| crystal | symmetry | case | functional | calculated energy gap [eV] | expt. |
|---|---|---|---|---|---|
| 1T-hafnium disulfide | P-3m1 | - | LDA | 0.67 | band gap = 1.99 eV (1T, CdI2-type, 300 K, optical absorption) |
| indium monosulfide (InS) | - | sheet | r2SCAN+D3(BJ) | 2.29 | - |
| orthorhombic SiS2 | Ibam | - | r2SCAN+D3(BJ) | 2.99 | - |
| ordered Mo0.5W0.5Re3 | P-6m2 | 1/1 SL | PBEsol | 0.00 | - |
| Mg2RbAgF6 | P4/mmm | 1 + 1 superlattice | PBE | 3.13 | - |
| PtSe2 | - | sheet | HSE06@PBE | 1.82 | - |
| ordered ZrS1.5Te0.5 | C2 | - | GW (G0W0 from PBE) | 2.41 | - |
| In2AlBN4 | P3m1 | 1 + 1 superlattice | LDA | 0.61 | - |